Calculated properties

According to PET-OMat-S (machine-learned potential), AgCu2I4 (I-4) has a single-crystal elastic constant C44 of 9.12 GPa, a Poisson's ratio (Voigt–Reuss–Hill average) of 0.326, a longitudinal wave velocity of the polycrystalline aggregate of 2.173 km/s, a polycrystalline transverse sound velocity of 1.105 km/s and an elastic-constant Debye temperature TD of 114.8 K.
According to PET-OMat-S (machine-learned potential), V8NiPd (Cmmm) has an E_f of -0.06 eV per atom.
At the PET-MAD-S 1.6+D3(BJ) (machine-learned potential) level, strontium indate (SrIn2O4) (Pnma) (biaxial ε∥ = -1%, (010) plane) shows a volume of 13.0 Å3/atom. Measurements on unstrained SrIn2O4 (Pnma) find a volume of 13.10 Å³/atom (diffraction).
At the GGA-PBEsol level, ordered Ba0.75Sr0.25HfO3 (Amm2) (biaxial ε∥ = +1.2%, (001) plane) shows a wavenumber of the lowest-lying optical phonon at the Brillouin zone centre (negative if imaginary) of -40.39 cm-1, a ⟨ε∞⟩ of 4.689 and a n∞ (orientational average) of 2.165.